DFT results

compound, space group, method, result, experiment
Ba3Au4In4, I-43m, DFT-r2SCAN, volume-specific absorption cross-section σ_abs/V of a small sphere in H₂O (400–700 nm) 22 μm²/μm³; volume-specific absorption cross-section σ_abs/V of a small sphere in H₂O (700–1350 nm) 8.1 μm²/μm³, -
Ba3In3Al2, Cmcm, DFT-r2SCAN, volume-specific absorption cross-section σ_abs/V of a small sphere in H₂O (400–700 nm) 14 μm²/μm³; volume-specific absorption cross-section σ_abs/V of a small sphere in H₂O (700–1350 nm) 4.6 μm²/μm³, -
FePd3, I4/mmm, DFT-r2SCAN, total magnetic moment per atom 1.0 μB per atom, "FePd3 (Pm-3m): net moment = 1.1 μB/atom (reduced to 0 K, by magnetic induction measurements)"
strontium ye'elimite (Sr4Al6O12(SO4)), I-43m, DFT-HSE06, calculated direct band gap 5.71 eV; calculated band-gap energy (incl. SOC) 5.71 eV, -
Ti6RhAu, Pm-3, DFT-r2SCAN, Im ε_inter at ħω = 3 eV 12; Im ε_inter at ħω = 5 eV 7.7, -
Mg4NiPt5, P4/mmm, DFT-r2SCAN, fractional change in magnetic moment per fractional change in volume 0.80; K 150 GPa, -
BaY2ZnS5, I4/mcm, DFT-HSE06, calculated direct band gap 2.05 eV; calculated band-gap energy (incl. SOC) 2.05 eV, -
K2CmF6, Immm, DFT-r2SCAN, avg. Bader charge (K) 0.90 e; Bader partial charge averaged over Cm sites 2.65 e; avg. Bader charge (F) -0.74 e, -